Computed values

Crystal; Space group; Case; Functional; Remark; Result; expt.
2H-silicon; -; (10-10) slab, 6.6 Å film, hydrogen-capped; DFT-PBEsol; -; calculated minimum direct energy gap 0.963 eV; bulk Si (phase not stated): smallest direct gap 3.4 eV (4.2 K, at the Γ point)
PtPdSi2; Pmc21; (010) surface, 6.1 Å film; DFT-PBE; -; work function φ 4.9 eV; -
SnGeSb4Te8; Cm; -; SevenNet-0 (machine-learned potential); doubtful: it includes the strain energy of another functional's geometry; formation energy -0.2 eV per atom; -
beta-MnNi; -; (110) slab, 6.1 Å film; revPBE; -; "electronic density of states near the Fermi level (within about 0.2 eV) 0.734 states/eV per atom; electron spin polarization in an energy window around E_F -20.59 %; highest spin magnetic moment among all atomic sites 3.782 μB"; -
SeTe₃WZr; #156; neutral vacant W site, 24-atom cell; rev-vdW-DF2; -; electronic density of states near the Fermi level (within about 0.4 eV) 0.673 states/eV per atom; -
Bi₃S₃SbTe₃; -; sheet; RPBE; doubtful; ionization potential 5.6 eV; -
gold; -; Ni at a substitutional site, 1 in 27; DFT (LDA); -; electronic density of states near the Fermi level (within about 0.4 eV) 0.342 states/eV per atom; -
MgZnSi2N4; P21; neutral N vacancy (site 4 of 4), 32-atom cell, from the pure elements; DFT-PBE; doubtful: it includes the strain energy of another functional's geometry; formation energy E_f 5.3 eV; -
LiBiI4; Imma; (110) surface, 6.3 Å film; DFT-PBEsol; -; surface energy 0.2 J/m²; -
Al₂AsGa₄P₃Sb₂; #8; -; DFT-PBE; -; "crystallographic density D_x 4.273 g/cm^3; average distance from each atom to its closest neighbor 2.449 Å; unit-cell parameter a 15.18 Å; b lattice parameter 4.077 Å; c-axis lattice parameter 9.717 Å; interaxial angle β in the conventional cell 105.8 deg"; -
CNTi₂; #59; (010) slab, 4.2 Å film; PET-OMAD-S (machine-learned potential); -; surface energy 1.8 J/m²; -
Hf₂O₈SiTi; #3; -; DFT (LDA); doubtful: it includes the strain energy of another functional's geometry; ΔE_mix vs. P2/c HfTiO₄ and P2/c HfSiO₄ -6.333 meV per atom; -
MnCoBi4; P2/m; -; SevenNet-l3i5 (machine-learned potential); doubtful: it relaxed to a cell whose proportions differ from the given one's by over 8%; K_0 67 GPa; -
Hf₄SnZn; #12; -; DFT (LDA); -; cell volume per atom 19 Å³/atom; -
GaPtY; #189; -; DFT-PBEsol; -; electronic density of states near the Fermi level (within about 0.2 eV) 0.674 states/eV per atom; -
GeSi₃; #9; (010) slab, 10.0 Å film, hydrogen-capped; revPBE; -; conduction band minimum below the vacuum level 3.8 eV; -
gallium antimonide; #119; (100) slab, 16.4 Å film; DFT (LDA); -; electronic density of states near the Fermi level (within about 0.2 eV) 0.397 states/eV per atom; -
SnGeSi4O12; C2; -; SevenNet-0 (machine-learned potential); -; "transverse sound velocity v_t of the polycrystalline aggregate 3.024 km/s; Debye temperature (elastic) 406.9 K"; -
C40 VSi2; P6422; (0001) surface, 10.5 Å film; PET-OMat-S (machine-learned potential); -; surface energy 2.0 J/m²; -
BrClLi₂; #123; (110) slab, 10.7 Å film; HSE06@PBE; -; calculated band gap 6.5 eV; -
diamond-cubic Ge; Fd-3m; (111) surface, 16.6 Å film, hydrogen-capped; PET-OMat-S (machine-learned potential); -; surface formation energy with respect to the bulk and H₂ molecules 0.227 J/m²; -
BaGa₂; #129; substitutional Sn impurity at the Ga site (site 2 of 2), 1 in 16; DFT-PBEsol; -; "unit-cell parameter a 4.637 Å; c-axis lattice parameter 7.637 Å; mean dopant-site bond length (CN = 4) 2.870 Å; ΔV/V (per-atom volumes) 1.521 %"; -
α-zinc diphosphide; -; -; DFT-PBE; -; calculated band gap 1.4 eV; band gap 2.14 eV (300 K, indirect absorption edge)
Mo₂SSe₃; #187; substitutional Bi impurity at the Mo site (site 1 of 3), 1 in 12; DFT (LDA); doubtful; "net spin magnetization integrated over the cell 0.000 μB; highest spin magnetic moment among all atomic sites 0.000 μB"; -
FeLa₂O₆Sc; #187; (11-20) slab, 7.6 Å film; r²SCAN+rVV10; not the ground state; calculated band gap 1.0 eV; -
Ti3MoN2; Imm2; (010) surface, 8.3 Å film; DFT-PBEsol; -; surface energy 2.1 J/m²; -
Nb3Cl8; P-3m1; neutral Cl vacancy (site 4 of 4), 44-atom cell; PBE+D3(BJ); doubtful; electronic density of states near the Fermi level (within about 0.4 eV) 0.301 states/eV per atom; -
Mg6Se2STe3; P-62m; -; DFT-PBE; -; "transverse sound velocity v_t of the polycrystalline aggregate 2.333 km/s; Debye temperature (elastic) 272.1 K"; -
IrRuSi₂; #123; (110) slab, 6.3 Å film; DFT-PBEsol; -; surface energy 1.1 J/m²; -
K₂NbO₆Ta; #123; substitutional Mo impurity at the Ta site, 1 in 4; DFT-PBEsol; doubtful; "net spin magnetization integrated over the cell 0.331 μB; highest spin magnetic moment among all atomic sites 0.069 μB"; -
Hf₄N₅Zr; #71; substitutional O impurity at the N site (site 3 of 3), 20% O; DFT-r2SCAN; -; electronic density of states near the Fermi level (within about 0.4 eV) 0.336 states/eV per atom; -
GeMoSi; #107; -; PW91; -; electronic density of states near the Fermi level (within about 0.2 eV) 0.122 states/eV per atom; -